First-principles data

Zr<sub>3</sub>SiSe in Cmcm, orthorhombic; HISS; mean atomic volume 20 Å³/atom
CdNbNi<sub>2</sub> in P4/mmm, tetragonal; DFT (PBEsol); mean atomic volume 14 Å³/atom
Al<sub>4</sub>P<sub>3</sub>As in P-4m2, tetragonal, under biaxial strain of +2% in the (001) plane; MACE-MPA-0 (machine-learned potential); mean atomic volume 22 Å³/atom
Ti4MoWC4 in Pm; PET-MAD-S 1.6 (machine-learned potential); mean atomic volume 12 Å³/atom
In2O3 in P63/mmc; DFT (PBEsol); mean atomic volume 13 Å³/atom [experimental value: In2O3 (R-3c): volume = 12.61 Å³/atom (diffraction)]
platinum monosulfide (PtS) in P4<sub>2</sub>/m, tetragonal, under biaxial strain of -0.75% in the (001) plane; GFN1-xTB (tight binding); mean atomic volume 18 Å³/atom [experimental value: unstrained PtS (P42/mmc): volume = 18.36 Å³/atom (diffraction)]
Ni<sub>2</sub>CuSn in I-4m2, tetragonal; DFT (PBEsol); mean atomic volume 13 Å³/atom [experimental value: Ni2CuSn (Fm-3m): volume = 13.05 Å³/atom (diffraction)]
Ti<sub>6</sub>Mn<sub>3</sub>Al<sub>2</sub>Tl in Cmmm, orthorhombic; DFT (r2SCAN); mean atomic volume 15 Å³/atom
Ba<sub>2</sub>OsBiO<sub>6</sub> in R-3, rhombohedral, at 1.5 GPa; DFT (r2SCAN) (remark: not the ground state); mean atomic volume 15 Å³/atom
YLuH<sub>4</sub> in P4/mmm, tetragonal, superlattice with a 1 + 1 repeat; hybrid DFT (HSE06); mean atomic volume 11 Å³/atom
SrRu<sub>2</sub>GeAs in I4mm, tetragonal; r²SCAN+SOC; mean atomic volume 19 Å³/atom
In<sub>3</sub>AlN<sub>4</sub> in Pm, monoclinic; WC; mean atomic volume 14 Å³/atom
SrZnInGa<sub>2</sub> in Imm2, orthorhombic; DFT (r2SCAN); mean atomic volume 22 Å³/atom
MoW<sub>2</sub>Mn<sub>6</sub>Pt<sub>3</sub> in C2/m, monoclinic; MACE-MPA-0 (machine-learned potential); mean atomic volume 14 Å³/atom
Bi<sub>2</sub>S<sub>2</sub>Se in R-3m, rhombohedral; rev-vdW-DF2; mean atomic volume 28 Å³/atom
In<sub>4</sub>AlGaN<sub>6</sub> in Pm, monoclinic, -1% strain applied along the [100] axis; DFT (r2SCAN); mean atomic volume 14 Å³/atom
Hf<sub>2</sub>CN<sub>4</sub> in P-3m1, trigonal, -2% strain applied along the [0001] axis; hybrid DFT (HSE06); mean atomic volume 12 Å³/atom
Na<sub>2</sub>K<sub>3</sub>Br<sub>5</sub> in C2/m, monoclinic; DFT (PBEsol); mean atomic volume 31 Å³/atom
In<sub>6</sub>AsP<sub>2</sub>Sb<sub>3</sub> in C2/m, monoclinic; PET-MAD-S 1.6 (machine-learned potential); mean atomic volume 25 Å³/atom
ScIr<sub>2</sub>AgB<sub>2</sub> in Cmmm, orthorhombic; r²SCAN+D3(BJ)-ATM; mean atomic volume 14 Å³/atom
ScCo<sub>2</sub>Pb in Fm-3m, cubic; hybrid DFT (HSE06) (remark: doubtful); mean atomic volume 17 Å³/atom
molybdenum mononitride (MoN) in P6<sub>3</sub>/mmc, hexagonal, +0.75% strain applied along the [0001] axis; DFT (LDA); mean atomic volume 10 Å³/atom [experimental value: unstrained MoN (P63mc): volume = 10.01 Å³/atom (diffraction)]
AgCuAl2Se4 in I-4; LC-ωPBE; mean atomic volume 23 Å³/atom
MgSc2C in R-3m; HSE12s; mean atomic volume 19 Å³/atom
NbReMo<sub>2</sub>Se<sub>8</sub> in Pmm2, orthorhombic; r²SCAN+rVV10; mean atomic volume 21 Å³/atom
Sc6YN7 in I4/mmm; r²SCAN+SOC; mean atomic volume 12 Å³/atom
CaHfN2 in R-3m; SOGGA; mean atomic volume 16 Å³/atom
Ru<sub>2</sub>Cu in P6<sub>3</sub>/mmc, hexagonal; hybrid DFT (HSE06); mean atomic volume 13 Å³/atom
BaHfSiO5 in C2/c; SevenNet-0+D3(BJ) (machine-learned potential); mean atomic volume 14 Å³/atom
BiSbGeO<sub>5</sub> in Cm, monoclinic, +1.6% strain applied along the [001] axis; hybrid DFT (HSE06); mean atomic volume 15 Å³/atom
AgCuIn<sub>4</sub> in P4/mmm, tetragonal; vdW-DF2; mean atomic volume 28 Å³/atom
indium(III) arsenate (InAsO<sub>4</sub>) in Cmcm, orthorhombic; hybrid DFT (HSE06); mean atomic volume 13 Å³/atom